DFT results

At the GGA-PBEsol level, ScPd2Al3 (space group P6/mmm, hexagonal) shows a softest optical mode frequency at q = 0 (negative if unstable) of -42.05 cm⁻¹.
According to GGA-PBEsol, ZrIr2Ga (space group P4/mmm, tetragonal) has a single-crystal elastic constant C33 of 358.3 GPa, a single-crystal elastic constant C44 of 66.36 GPa, an isotropically averaged Drude plasma energy of 4.771 eV, a bare in-plane plasma frequency ωp,ab of 3.093 eV, a Drude plasma energy ħω_p along the c axis of 7.011 eV and an orientationally averaged ρλ figure of merit of 13.91 10⁻¹⁶ Ω m².
According to HISS, zirconium trialuminide (space group Pm-3m, cubic) (at p = 12 GPa) has a softest optical mode frequency at q = 0 (negative if unstable) of 259.7 cm⁻¹.
According to GLLB-SC, BaSrSi (space group F-43m, cubic) (remark: doubtful) has a hole effective mass (harmonic mean over directions) of 0.765 m0.
According to r2SCAN meta-GGA, zinc-blende CdTe (space group F-43m) (+2% uniaxial strain along [001]) has a calculated Eg (direct) of 1.110 eV. Experiment gives unstrained CdTe (β, F-43m) a band gap of 1.44 eV (300 K).
At the r2SCAN+SOC level, Hg3ZnSe3Te (space group Pm, monoclinic) shows a ΔEf of -0.37 eV per atom.
According to r2SCAN meta-GGA, MgAuSn (space group F-43m, cubic) (keeping the MgCuSn lattice) has an average nearest-neighbor distance of 2.676 Å and an average distance from the Au site to its 8 nearest neighbors of 2.676 Å.
According to OFR2, Ti2ZrMoN4 (space group P-6m2, hexagonal) has a ΔEf of -1.38 eV per atom.
At the GGA-PBEsol level, Rb2K3AgO2Te (space group Pmm2, orthorhombic) (+2% isotropic strain within the (100) plane) shows a softest optical mode frequency at q = 0 (negative if unstable) of 48.26 cm⁻¹, a ⟨ε∞⟩ of 3.463 and a zero-frequency electronic refractive index (directional average) of 1.861.
According to r2SCAN meta-GGA, Zr2NbPd (space group P4/mmm, tetragonal) has a mass density of 8.198 g/cm³, an average nearest-neighbor distance of 2.925 Å, a lattice parameter a of 3.371 Å, a c lattice constant of 6.807 Å and an average distance from the Pd site to its 14 nearest neighbors of 3.119 Å.
At the HSE06 hybrid DFT level, LaIn2HgSi (space group I4mm, tetragonal) shows an average volume per atom of 24.9 Å^3/atom.
At the HSE06 hybrid DFT level, ceria (CeO2) (space group Fm-3m, cubic) (+2% isotropic strain within the (001) plane) shows a calculated Eg (direct) of 3.455 eV. As measured, unstrained CeO2 (cubic fluorite, Fm-3m) has a smallest direct gap of 3.27 eV (powder, UV-vis absorption).
According to GGA-PBEsol, Ca2Au3Ga (space group Pmm2, orthorhombic) (keeping the Ba2Au3Ga lattice) (remark: without LO-TO splitting) has a maximum zone-center phonon frequency (no LO-TO splitting) of 159 cm⁻¹.
According to PBE0, In5GaAs6 (space group C222) (on the lattice of In5GaSb6) (remark: doubtful: the k-mesh, or the interpolation on it, may be too coarse) has a calculated Eg (direct) of 0.596 eV.
According to r2SCAN meta-GGA, SrIn2O4 (space group P21/m) has a static dielectric constant κ of 11.9. When SrIn2O4 (Pnma) is measured, the static permittivity is 11.2 (polycrystal, infrared reflectivity).
At the r2SCAN meta-GGA level, trinickel silicide (space group I4/mmm, tetragonal) shows an average volume per atom of 10.4 Å^3/atom.
At the HSE12 level, VMoSi3Ge (space group Cm, monoclinic) shows an average volume per atom of 13.2 Å^3/atom.
At the MACE-MPA-0+D3(BJ) (machine-learned potential) level, β-copper(I) tetraiodomercurate(II) (+1.5% [001] uniaxial strain) shows an elastic strain energy of 0.265 meV/atom and a uniaxial stress σ (positive in tension) of 0.178 GPa.
According to Stillinger-Weber (force field), CdHgZn3Se5 (space group R3m, rhombohedral) has a bulk modulus of 61 GPa.
At the HSEsol level, L12 titanium trialuminide (under +3% shear between [110] and [001]) shows a softest optical mode frequency at q = 0 (negative if unstable) of 270.0 cm⁻¹.
According to rev-vdW-DF2, NbW3 (space group Immm) has a DOS within ~0.2 eV of EF of 0.396 states/eV per atom and a ⟨vF⟩ of 7.773 10⁵ m/s.
According to r2SCAN meta-GGA, W4Rh (space group I4/mmm, tetragonal) has a mass density of 17.83 g/cm³, an average nearest-neighbor distance of 2.705 Å, a lattice parameter a of 3.171 Å, a c lattice constant of 15.52 Å and an average distance from the Rh site to its 14 nearest neighbors of 2.913 Å.
According to PET-OMat-S (machine-learned potential), MgCdHg3Te5 (space group R3m, rhombohedral) has a ΔEf of -0.36 eV per atom.
According to SCAN+rVV10, boron nitride (space group P-6m2, hexagonal) (+1% [0001] uniaxial strain) has an elastic strain energy of -0.257 meV/atom and a uniaxial stress σ (positive in tension) of 0.311 GPa.